{"formula": "KH", "sg": "Fm-3m", "experimental value": "volume = 23.15 Å³/atom (diffraction)", "xc": "DFT (PBEsol)", "volume [Å³/atom]": 21.6}
{"formula": "YSc2InN4", "sg": "I4/mmm", "xc": "DFT (PBEsol)", "volume [Å³/atom]": 12.4}
{"formula": "NbN (niobium nitride)", "sg": "Fm-3m, cubic", "experimental value": "volume = 10.52 Å³/atom (diffraction)", "xc": "PET-MAD-S 1.6 (machine-learned potential)", "volume [Å³/atom]": 10.8}
{"formula": "Ni", "sg": "Fm-3m, cubic", "case": "+0.8% axial strain in the [001] direction", "experimental value": "unstrained Ni (Fm-3m): volume = 10.94 Å³/atom (diffraction)", "xc": "DFT (PBEsol)", "volume [Å³/atom]": 10.4}
{"formula": "Ni2BaPAs", "sg": "P4mm, tetragonal", "case": "-0.8% axial strain in the [110] direction", "xc": "MACE-MPA-0 (machine-learned potential)", "volume [Å³/atom]": 19.3}
{"formula": "BiSbTe3", "sg": "R3m, rhombohedral", "xc": "SevenNet-l3i5+D3(BJ) (machine-learned potential)", "volume [Å³/atom]": 32.5}
{"formula": "Co3PtGeSi3", "sg": "R3", "case": "-1.2% biaxial strain in the (0001) plane", "xc": "PET-MAD-S 1.6 (machine-learned potential)", "volume [Å³/atom]": 11.7}
{"formula": "GeSb2Se2Te2", "sg": "R-3m, rhombohedral", "xc": "PET-OMat-S (machine-learned potential)", "volume [Å³/atom]": 27.4}
{"formula": "Au2PbSnO4 (gold lead tin oxide)", "sg": "P-3m1, trigonal", "xc": "MACE-MPA-0 (machine-learned potential)", "volume [Å³/atom]": 17.1}
{"formula": "W2MoSi6 (tungsten molybdenum silicide)", "sg": "C2/m, monoclinic", "case": "(010) biaxial strain, ε = +0.5%", "xc": "DFT (PBEsol)", "volume [Å³/atom]": 13.4}
{"formula": "Ta-Ru-Al compound TaRu2Al", "sg": "P4/mmm, tetragonal", "xc": "PET-OMat-S (machine-learned potential)", "volume [Å³/atom]": 14.8}
{"formula": "Lu2Co21B6 (lutetium cobalt boride)", "sg": "Fm-3m, cubic", "xc": "DFT (PBE)", "volume [Å³/atom]": 10.3}